crystal & space group & system & observed & method & remark & result \\
\hline
InGaAlP3 (indium gallium aluminum phosphide) & Cc & - & - & DFT (LDA) & doubtful: it includes the strain energy of another functional's geometry & formation energy -0.4 eV/atom \\
ScInGa2O6 (scandium indium gallium oxide) & R3 & - & - & MACE-MPA-0+D3(BJ) (machine-learned potential) & - & Voigt–Reuss–Hill shear modulus 73.95 GPa; Hill-averaged Young's modulus 193.6 GPa; c11 307.5 GPa; c12 152.3 GPa; c13 101.5 GPa; c33 228.1 GPa \\
BaCaNb2O6 (barium calcium niobium oxide) & Imm2 & - & - & MACE-MPA-0 (machine-learned potential) & - & formation energy -2.9 eV/atom \\
ordered Hf0.5Zr0.5Si & P2_1/c & - & - & DFT-PBE & - & density of states N(E) averaged over approximately EF ± 0.4 eV 0.291 states/eV per atom \\
Pt8Ge3Si5 & Pm & +2% uniaxial strain along [100], other dimensions held & - & DFT-r2SCAN & - & nearest-neighbor distance averaged over all atoms 2.437 angstrom; minimum distance from Ge to its nearest neighbors 2.505 angstrom; maximum distance from Ge to its first-shell neighbors 2.983 angstrom \\
Ta2PtCu intermetallic & P4/mmm & - & - & SevenNet-l3i5 (machine-learned potential) & without LO-TO splitting & highest Γ-point phonon frequency 182 cm⁻¹ \\
Ca3AsSb & Pm-3m & +1.2% uniaxial strain along [110] & - & GW (G0W0 from PBE) & - & computed bandgap energy 0.9 eV \\
YAlO3 & R32 & - & YAlO3 (P63/mmc): volume 12.34 Å³/atom (diffraction) & DFT-r2SCAN & - & volume per atom 11 A^3/atom \\
Al4C3 (aluminum carbide) & R-3m & on the lattice of Ga4C3 & unstrained Al4C3 (R-3m): band gap 3.0 eV (approximate value) & AM05 & - & computed bandgap energy 1.0 eV \\
La2CrAlO6 & R-3 & - & - & rSCAN & - & conduction-band effective mass 1.69 m0 \\
TaSnTe4 & - & sheet & - & PET-OMat-S (machine-learned potential) & - & formation energy -0.2 eV/atom \\
BaNi2PAs & I4mm & - & - & DFT-PBEsol & - & mass density 6.418 g/cm³; nearest-neighbor distance averaged over all atoms 2.473 angstrom; unit-cell parameter a 3.963 angstrom; c-axis lattice parameter 11.88 angstrom; average distance from the Ni site to its 4 nearest neighbors 2.279 angstrom \\